LDA gives a two-dimensional crystal of BiSbSeS2 an E_vac − E_VBM of 6.03 eV.
PBEsol gives the (0001) surface plane of scandia (P-3m1, No. 164) (film thickness 11.1 Å) an E_vac − E_VBM of 7.01 eV.
PBE0@PBE predicts that the (0001) surface plane of β-silicon nitride (film thickness 7.3 Å) has an E_vac − E_VBM of 7.07 eV.
When Sb2Se3 (orthorhombic, Pbnm setting, Pnma) is measured, the ionisation energy is 5.13 eV ((100) face, XPS valence band edge and secondary electron cut-off). PBE+D3 predicts that a two-dimensional crystal of antimony triselenide (Pnma, No. 62) (1-layer) has an E_vac − E_VBM of 5.21 eV.
HSE06@PBE predicts that the (110) surface of MgHfN2 (I-42d) (8.6 Å film) has an E_vac − E_VBM of 4.71 eV.
HSE06 predicts that a two-dimensional crystal of CdI2-type hafnium diselenide (number of layers: 4) has an E_vac − E_VBM of 5.93 eV.
LDA gives a slab model of the (001) surface of hafnia (thickness: approx. 10 Å) an E_vac − E_VBM of 6.23 eV.
revPBE gives the (100) surface plane of zirconium dioxide (C2/m, No. 12) (film thickness 12.6 Å) an E_vac − E_VBM of 6.97 eV.
HSE06@PBE gives the (11-20) surface plane of α-germanium monotelluride (R3m, No. 160) (film thickness 10.4 Å) an E_vac − E_VBM of 5.00 eV.
HSE06@PBE predicts that the (010) surface plane of cotunnite (lead(II) chloride) (film thickness 9.0 Å) has an E_vac − E_VBM of 7.71 eV.
r2SCAN gives the (11-20) surface of MgCdS2 (P3m1) (8.2 Å film) an E_vac − E_VBM of 6.63 eV.
HSE06 predicts that a slab model of the (111) surface of strontium fluoride (~10 Å thick, outermost F replaced by H) has an E_vac − E_VBM of 6.44 eV.